Calculated properties

| Crystal | Symmetry | Case | Theory | Remark | Result | observed |
|---|---|---|---|---|---|---|
| PbMn2Cl6 | P-31m | (11-20) surface, 9.7 Å film | DFT-PBEsol | - | max. atomic spin moment ms 4.419 Bohr magnetons | - |
| RbCrF6 | R-3 | (11-20) surface, 7.5 Å film | DFT-r2SCAN | - | max. atomic spin moment ms 1.000 Bohr magnetons | - |
| Ni3Pt2Fe3Mn2 (110) | P4mm | 5.5 Å film | DFT-HSE06 | not the ground state | max. atomic spin moment ms 4.584 Bohr magnetons | - |
| AlGdH6 | R-3m | - | DFT-PBEsol | - | max. atomic spin moment ms 6.765 Bohr magnetons | - |
| cadmium iron oxide | I41/amd | - | r2SCAN+rVV10 | - | max. atomic spin moment ms 4.026 Bohr magnetons | - |
| VCsI3 (10-10) | P63/mmc | 13.8 Å film | mBEEF | not the ground state | max. atomic spin moment ms 2.703 Bohr magnetons | - |
| TaWV2S8 | P3m1 | - | HSE06+D3(BJ) | - | max. atomic spin moment ms 1.168 Bohr magnetons | - |
| SnMn2S4 | Cmmm | - | BLYP | - | max. atomic spin moment ms 4.306 Bohr magnetons | - |
| Cu2NaH2Se2O10 | C2/m | - | DFT-r2SCAN | - | max. atomic spin moment ms 0.343 Bohr magnetons | - |
| MnUBa2S2O4 | I4/mmm | - | r2SCANh | - | max. atomic spin moment ms 4.475 Bohr magnetons | - |
| NiPt9Mg2 | P4/mmm | Zn substitutional on Mg, 1 in 8 | DFT-PBEsol | doubtful: two programs disagree under PBEsol | max. atomic spin moment ms 0.315 Bohr magnetons | - |
| MnSc2Mg2S6 | - | (110) slab, about 10 Å thick (on the ordered crystal's own axes), with Te for the outermost S | mBEEF | - | max. atomic spin moment ms 4.393 Bohr magnetons | - |
| RuCs2F2I2Br2 | Fmmm | - | DFT-r2SCAN | - | max. atomic spin moment ms 1.654 Bohr magnetons | - |
| AlVO3 | C2/m | - | AM05 | - | max. atomic spin moment ms 1.857 Bohr magnetons | - |
| tetragonal SrTiO3 | I4/mcm | V substituting for Sr, 1 in 8 | vdW-DF | doubtful: differences from other cells or methods may come from unequal k-meshes, smearings or other settings | max. atomic spin moment ms 2.582 Bohr magnetons | - |
| Nb2Cu3O8 | P-1 | - | DFT-HSE06 | not the ground state | max. atomic spin moment ms 0.738 Bohr magnetons | ordered moment = 0.69 μB (triclinic, polar helicoidal magnetic phase, powder, for Cu, 1.6 K) |
| NiCdRb2F6 | Fm-3m | - | PBEsol+U+SOC | not the ground state | max. atomic spin moment ms 1.855 Bohr magnetons; maximum absolute site-resolved orbital moment m_orb 0.196 Bohr magnetons | - |
| manganese(II) antimonate (11-20) | P-31m | 10.4 Å film | DFT-r2SCAN | - | max. atomic spin moment ms 4.435 Bohr magnetons | - |
| RuBaO4F | C2/m | - | MS-PBEl | - | max. atomic spin moment ms 0.526 Bohr magnetons | - |
| GaRuF6 | R-3 | - | mBJ | - | max. atomic spin moment ms 0.906 Bohr magnetons | - |
| MnCa5P4 | Cm | - | optB86b-vdW+U | not the ground state | max. atomic spin moment ms 4.440 Bohr magnetons | - |
| MnYCsBr6 | P312 | - | LDA+U+SOC | - | max. atomic spin moment ms 4.563 Bohr magnetons; maximum absolute site-resolved orbital moment m_orb 0.006 Bohr magnetons | - |
| holmium oxide fluoride (0001) | R-3m | 6.3 Å film | DFT-PBEsol | - | max. atomic spin moment ms 3.861 Bohr magnetons | - |
| Ru2VSi | P4/mmm | Ti substitutional on vanadium, 1 in 8 | HISS | - | max. atomic spin moment ms 1.464 Bohr magnetons | - |